{"formula": "Li2TiN2", "sg": "P4_2/nnm", "xc": "HSE06 hybrid DFT", "formation energy [eV per atom]": -0.8}
{"formula": "CaLu2O4", "sg": "Fd-3m", "xc": "DD-RSH-CAM with spin-orbit coupling", "calculated band gap [eV]": 7.0}
{"formula": "Ho3Hg", "sg": "P63/mmc", "xc": "r2SCAN meta-GGA", "volume [Å³ per atom]": 27}
{"formula": "ErOsSi", "sg": "Pnma", "xc": "DFT (PBE)", "bulk modulus [GPa]": 153}
{"formula": "PrSbTe", "sg": "P4/nmm", "xc": "r2SCAN meta-GGA", "volume [Å³ per atom]": 31}
{"formula": "Sr2MnInO5", "sg": "Ima2", "xc": "a study of an altermagnet's splitting in HSE06 (with r2SCAN's k-mesh correction)", "remark": "from a coarse k-mesh", "mean altermagnetic splitting in HSE06 [eV]": 0.020}
{"formula": "α-RuP4", "sg": "P2_1/c", "case": "NM calculation", "experiment": "RuP4 (P-1): volume 15.44 Å³/atom (diffraction)", "xc": "r2SCAN meta-GGA", "volume [Å³ per atom]": 16}
{"formula": "C3H2N2Cl12", "sg": "C2", "xc": "r2SCAN+D4", "formation energy [eV per atom]": -0.2}
{"formula": "CuNi2InS4", "sg": "I-42m", "xc": "r2SCAN meta-GGA", "formation energy [eV per atom]": -0.5}
{"formula": "UCI", "sg": "C2/m", "xc": "r2SCAN+rVV10", "net magnetic moment [μB per atom]": 0.0}
{"formula": "KLi4Eu2Sb4", "sg": "Immm", "xc": "r2SCAN meta-GGA", "bulk modulus [GPa]": 30}
{"formula": "Na2NiRhO6", "sg": "R3", "xc": "r2SCAN+U", "formation energy [eV per atom]": -1.1}